Simulation summary

rhombohedral rubidium indium bismuth bromide Rb$_2$InBiBr$_6$ in R3 was studied in DFT-r2SCAN, where its V/N equals 40.2 A^3/atom. rhombohedral GaAl$_3$BN$_5$ in R3m (with the lattice vectors of InAl$_3$BN$_5$) was studied in mBJ, where its electron effective mass m* equals 0.32 m_e. Cr5B3 in I4/mcm (at 6 GPa) was studied in DFT-r2SCAN, where its near-Fermi-level density of states (DOS, window half-width ≈ 0.4 eV) equals 0.728 states/eV per atom. Within DFT-HSE06, a two-dimensional (2D) nanosheet of tungsten sulfide WS$_2$ is found to have an IP of 6.26 eV. cubic Lu$_4$NO$_3$ in Pm$\bar{3}$m (with the lattice vectors of Sc$_4$NO$_3$) was studied in DFT (LDA), where its near-Fermi-level density of states (DOS, window half-width ≈ 0.2 eV) equals 0.225 states/eV per atom. Within HSEsol, tetragonal NS$_2$ in P4$_2$nm is found to have a calculated VBM–CBM gap of 2.10 eV. Xe in Fm-3m was studied in HSE06+D3, where its a-axis length equals 6.615 Å, its crystallographic density D$_x$ equals 3.013 g/cm^3, its ⟨d$_{NN}$⟩ equals 4.678 Å, its minimum distance from Xe to its nearest neighbors equals 4.678 Å and its first-shell Xe bond distance (max.) equals 4.678 Å. In experiments on Xe (Fm-3m), a = 6.25 Å (fcc). In experiments on Xe (fcc, Fm-3m), the density is 3.77 g/cm³. Ag7Pt2 in I4/mmm was studied in PET-OMat-S (machine-learned potential), where its bulk modulus equals 113 GPa. Ti4CoSe8 in C2/m (on the lattice of Ti4CoS8) was studied in DFT-PBEsol, where its near-Fermi-level density of states (DOS, window half-width ≈ 0.4 eV) equals 0.463 states/eV per atom. tetragonal Ni-Pt-Cu compound NiPt$_5$Cu$_4$ in P4/mmm was studied in DFT-r2SCAN, where its aggregate shear-wave velocity V$_S$ equals 2.152 km/s and its Debye temperature from elastic wave velocities equals 303.1 K. Within DFT-PBEsol, KBrI6 in R-3m is found to have a crystallographic density D$_x$ of 3.952 g/cm^3, a ⟨d$_{NN}$⟩ of 2.903 Å, an a-axis length of 12.16 Å, a unit-cell edge length c of 8.671 Å and a ⟨d$_{NN}$⟩ (K site, 6-fold coordination) of 3.482 Å. Within DFT-r2SCAN, trigonal CsCaSbCl$_6$ in P312 is found to have an electron effective mass m* of 1.33 m_e. monoclinic C$_5$FeO$_5$ in C2/c (-1.2% biaxial strain parallel to (100)) was studied in HSE06+D3, where its a-axis length equals 11.79 Å, its cell parameter along the b axis equals 6.664 Å, its unit-cell edge length c equals 9.194 Å, its crystallographic density D$_x$ equals 1.894 g/cm^3, its ⟨d$_{NN}$⟩ equals 1.202 Å and its minimum distance from C to its nearest neighbors equals 1.141 Å. Experiment gives C5FeO5 (C2/c) a = 11.71, b = 6.8, c = 9.28 Å (X-ray diffraction, on the paper's own axes). Within SCAN+rVV10, orthorhombic Sc-Ir-Co-Ga compound Sc$_2$IrCoGa$_4$ in Amm2 (+2% biaxial strain parallel to (001)) is found to have a calculated VBM–CBM gap of 0.00 eV. Ti6Sc2N in P-3m1 was studied in HSE03 (remark: doubtful: the average over energy may be far from the value at the Fermi level itself, and can even change the other way), where its near-Fermi-level density of states (DOS, window half-width ≈ 0.2 eV) equals 0.649 states/eV per atom. Within DFT-HSE06, rhombohedral potassium bismuth chloride KBiCl$_6$ in R$\bar{3}$m is found to have a calculated minimum direct band gap of 1.908 eV.